1. Cd3Zn3S2Te4 (Cm), +1.5% biaxial strain in the (001) plane: Stillinger-Weber (force field) V/N 28 Å3/atom
2. Sc4Mo2AsTe (Cmmm): PET-OMat-S (machine-learned potential) (remark: doubtful: it relaxed to a cell whose proportions differ from the given one's by over 8%) V/N 21 Å3/atom
3. PdAu$_3$ (I4/mmm): r2SCAN+SOC V/N 17 Å3/atom
4. magnesium telluride (MgTe) (P4$_2$/mnm), at p = 1.5 GPa: optB88-vdW V/N 35 Å3/atom [measured: MgTe (P63mc) at ambient pressure: volume = 33.00 Å³/atom (diffraction)]
5. Ba$_2$Rh$_2$Zn (R$\bar{3}$m): HSEsol V/N 32 Å3/atom
6. MgBeSnPbP$_2$As$_2$ (P1): SevenNet-0 (machine-learned potential) V/N 25 Å3/atom
7. BiTeF (P6$_3$mc): DFT-r2SCAN V/N 28 Å3/atom
8. LaCoPtAs$_2$ (I$\bar{4}$m2): MACE-MPA-0 (machine-learned potential) V/N 19 Å3/atom